Computed values

Formula, Space group, Case, experiment, Method, Remark, Result
trigonal GeHf2Te3, "P-3m1, trigonal", -, -, HSE06, -, B_0 43 GPa
monoclinic Sr9P5N, "Cm, monoclinic", -, -, r2SCAN, doubtful: the cell and its end members may not have kept one structure, "E_mix (ref. Sr3N2 and Sr3P2, both C2/m) 45.41 meV/atom"
cubic IrNi, "Pm-3m, cubic", -, -, PBEsol+SOC, -, electronic DOS in a window of about ±0.2 eV centered on the Fermi energy 1.216 states/eV per atom
B2 RuAl, Pm-3m, +1.5% biaxial strain in the (110) plane, -, PBEsol, without LO-TO splitting, highest optical phonon frequency at Γ 325 cm-1
Y2Ni6B, Fm-3m, -, -, r2SCAN, -, electronic DOS in a window of about ±0.2 eV centered on the Fermi energy 0.687 states/eV per atom
BaSr4O5, C2/m, -, -, PBEsol, -, ΔH_f -2.78 eV/atom
tetragonal KP3, "I4/mcm, tetragonal", -, -, r2SCAN+D3(BJ)-ATM, -, calculated energy gap 1.35 eV
SnPb2Si, R3m, -, -, PBEsol, -, cell volume per atom 33.8 Å³ per atom
orthorhombic Y2ScInN4, "Cmmm, orthorhombic", -, -, vdW-DF, -, cell volume per atom 14.1 Å³ per atom
monoclinic Rb2TiF4Cl2, "C2/m, monoclinic", -, -, PBEsol, -, static ε_r 8.2
orthorhombic MoAl5, "Amm2, orthorhombic", -, MoAl5 (R-3c): volume 15.47 Å³/atom (diffraction), HSE03, -, cell volume per atom 15.5 Å³ per atom
MgGeZn2S4, Pmm2, -, -, PBEsol, -, "average ε_∞ 5.466; n_avg (long-wavelength limit, mean over directions) 2.338"
β-cristobalite SiO2, "I-42d, tetragonal", "+4.5% biaxial strain parallel to (110), zero out-of-plane strain", -, PBEsol, -, lowest optical-branch frequency at the BZ center (negative for an imaginary mode) 86.76 cm-1
tetragonal GaVO4, "I-4, tetragonal", pressure: 4 GPa, -, HSE06, -, calculated smallest direct gap 5.087 eV
rhombohedral SbCrO3, "R3c, rhombohedral", -, -, LDA, -, max. atomic spin moment m_s 2.193 μB
hexagonal BaZnBO3F, "P-6, hexagonal", "+3% biaxial strain parallel to (11-20), zero out-of-plane strain", -, r2SCAN, -, static ε_r 13.8